Computed values

Compound	Space group	Case	Theory	Remark	Calculated band gap [eV]	observed
Fe3Ga2Ge4	Cmcm	-	HSE06	-	0.0	-
alpha′-Ag3In	Pm-3m	(111) surface, 7.2 Å film	r²SCAN	-	0.0	-
YNi₄As₂	P4₂/mnm	-	LDA	-	0.0	-
ScAgTe2	P-421m	-	HSE06	-	1.0	-
Mg₂Ge₃O₈	C2/m	-	HSE12s	-	5.8	-
In₄P₃As (11-20)	P3m1	10.5 Å thick film	r²SCAN	-	1.5	-
Sr₂CaAu (010)	Pnma	15.5 Å thick film	HSE12s	-	0.0	-
TaZn₃ (0001)	P6₃/mmc	15.5 Å thick film	HSE06	-	0.0	-
BaSr2Ag6	P6/mmm	(10-10) surface, 14.2 Å film	HSE06	-	0.0	-
Bi₃SbTe₂ (010)	C2/c	20.9 Å thick film	PBEsol	-	0.0	-
SrAu₂SnSe₄ (010)	I222	19.7 Å thick film	HSE06	-	1.8	-
Sc₃Ag₂Ga₄ (001)	C2/m	7.3 Å thick film	HISS	-	0.0	-
WMoS₄	Cmm2	sheet, thickness 1 layer	optB88-vdW	-	1.7	WMoS4 (alloy, P63/mmc): optical gap = 1.87 eV (1 layer, reflectance contrast at room temperature)
C14 Laves phase Mg₂Cu₃Si	-	-	HSE03	-	0.0	-
Nb₅Te (010)	Cmmm	6.9 Å thick film	r²SCAN	-	0.0	-
Ca5PdAu4	-	(110) film, about 8 Å thick, with Li for the outermost Au	HSE06	-	0.0	-
KYbS₂	-	(11-20) film, thickness ≈ 8 Å, Cs substituted for the outermost K	HSEsol	4f levels left out	3.3	-
V₅Mo₄Rh (110)	P4/mmm	4.3 Å thick film	HSE06	-	0.0	-
Zr₂Ni₂GeSb	I-42d	-	HSE06	-	0.0	-
Y₆Al₂N (111)	Fm-3m	21.9 Å thick film	HSE06	-	0.0	-
PtAg₈ (001)	I4/mmm	4.0 Å thick film	HISS	-	0.0	-
Ta₂NbRu₂Cu (110)	P4mm	8.5 Å thick film	HSE12s	-	0.0	-
FeNiTe	P-3m1	sheet, 1 layer	r2SCAN+rVV10	-	0.0	-
Ti2TaNb3	P-1	-	HSE06	-	0.0	-
Ti₂PtNi₂ (100)	P4/mbm	6.7 Å thick film	PBEsol	-	0.0	-
Ni₂Cu₃Al₃ (10-10)	P-62m	16.8 Å thick film	HSEsol	-	0.0	-
La₅CoAu₂ (010)	Pbam	12.4 Å thick film	HSEsol	-	0.0	-
Hf3S2SeTe3	R3	-	mBEEF	doubtful: the gap is so narrow that the bands may be crossed or inverted	0.1	-
ScAgGe (11-20)	P-6m2	8.6 Å thick film	HSE06	-	0.0	-
EuAl₂Ge₂	P-3m1	-	HSE12	-	0.0	-
Sn₃Se₄ (001)	C2/m	12.4 Å thick film	vdW-DF2	-	0.0	-
ScPtIn₂ (100)	I4/mmm	9.0 Å thick film	HSE06	-	0.0	-